Crystal, Symmetry, System, expt., Theory, Remark, Result
ordered Cd₀.₈Zn₀.₂O, "I4/mmm, no. 139", -, -, DFT (PBEsol), doubtful, density of states within about 0.2 eV of the Fermi energy 0.054 states/eV per atom
CdSiSb₂, "P3m1, no. 156", at the lattice parameters of CdSiBi₂, -, DFT (PBE), -, density of states within about 0.2 eV of the Fermi energy 0.436 states/eV per atom; mean carrier speed at the Fermi energy 3.601 10⁵ m/s
Ge3C, P3m1, +0.8% biaxial strain in the (0001) plane, -, DFT (PBE), -, density of states within about 0.2 eV of the Fermi energy 0.180 states/eV per atom; E(ε) − E(0) 1.130 meV atom⁻¹; average in-plane stress (σxx + σyy)/2 (tensile > 0) 1.415 GPa
LaCrGe3, P63/mmc, -, "ordered moment = 1.22 μB (hexagonal BaNiO3-type, for Cr, neutron diffraction)", DFT-LDA, -, density of states within about 0.2 eV of the Fermi energy 0.390 states/eV per atom; degree of spin polarisation around EF -48.91 %; maximum local spin moment 1.344 Bohr magnetons
ordered LaAl₀.₅Ga₀.₅Se₃, "P4/mmm, no. 123", -, -, DFT-LDA, -, density of states within about 0.2 eV of the Fermi energy 0.259 states/eV per atom
niobium(IV) oxide (NbO₂), "I4₁/amd, no. 141", -, -, r2SCAN meta-GGA, -, density of states within about 0.2 eV of the Fermi energy 0.238 states/eV per atom
GeC3Si6, Cm, +2% biaxial strain in the (001) plane, -, DFT (PBEsol), -, density of states within about 0.2 eV of the Fermi energy 0.099 states/eV per atom; E(ε) − E(0) 7.445 meV atom⁻¹; average in-plane stress (σxx + σyy)/2 (tensile > 0) 4.351 GPa
R8 germanium, -, -, "Ge (Fd-3m): shear modulus = 56.4 GPa (treated as isotropic solid), Young's modulus = 129 GPa, Poisson's ratio = 0.28; Ge (diamond, Fd-3m): Vickers hardness = 780 kgf/mm², or 7.65 GPa", DFT (PBE), -, density of states within about 0.2 eV of the Fermi energy 0.137 states/eV per atom; G_VRH 38.81 GPa; Young's modulus (Voigt–Reuss–Hill average) 94.39 GPa; E − E(P63/mmc) 130.8 meV atom⁻¹; VRH Poisson's ratio 0.216; Vickers hardness predicted by an empirical model 5.860 GPa